- Si<sub>5</sub>Sn (P2/m): DFT (r2SCAN) mass density 3.233 g/cm³, average distance from each atom to its closest neighbor 2.393 Å, lattice parameter a 5.612 Å, b 3.973 Å, unit-cell parameter c 11.94 Å, conventional unit cell angle β 90.19 °
- Ba<sub>2</sub>CrNbO<sub>5</sub>S (I4mm): DFT (r2SCAN) (remark: not the ground state) maximum atom-resolved spin moment 2.603 μB
- cadmium telluride, strained +4.5% in shear between [001] and [110]: MS-B86bl E(ε) − E(0) 4.603 meV/atom, shear stress 0.885 GPa
- BrClLuS<sub>2</sub>Sc (Pmm2): optB86b-vdW (remark: doubtful: it includes the strain energy of another functional's geometry) energy of mixing ΔE<sub>mix</sub> (reference states: LuScS<sub>2</sub>Br<sub>2</sub> and LuScS<sub>2</sub>Cl<sub>2</sub>, both in space group Pmm2) 4.592 meV/atom
- AlAs<sub>3</sub>Ga<sub>2</sub> (I-4m2), under biaxial strain of +2% in the (001) plane, other dimensions fixed: GFN1-xTB (tight binding) E(ε) − E(0) 6.825 meV/atom, average in-plane stress (σ<sub>xx</sub> + σ<sub>yy</sub>)/2 (tensile > 0) 2.247 GPa
- HfIrLiPb (F-43m): DFT (PBEsol) CBM effective mass 0.25 mₑ
- ZrVCr4 (F-43m): mBEEF calculated energy band gap 0.00 eV
- ordered Zn<sub>0.5</sub>Hg<sub>0.5</sub>Te (P3m1): Stillinger-Weber (force field) (remark: without LO-TO splitting) highest-frequency Γ mode without LO–TO splitting 269 cm-1
- AlN<sub>3</sub>Sc<sub>2</sub> (I4/mmm): DFT (PBEsol) atomic volume 10.3 Å³/atom
- BaGeZn (P4/nmm): HSE12+SOC atomic volume 26.6 Å³/atom [expt.: BaGeZn (P63/mmc): volume 27.68 Å³/atom (diffraction)]
- Sr3Ca3Ag4Zn2 (C2/m): PET-OMAD-S (machine-learned potential) atomic volume 26.1 Å³/atom
- CoW (Pmma): hybrid DFT (HSE06) density of states within about 0.2 eV of the Fermi energy 0.627 states/eV per atom, mean magnitude of the group velocity on the Fermi surface 5.095 10⁵ m/s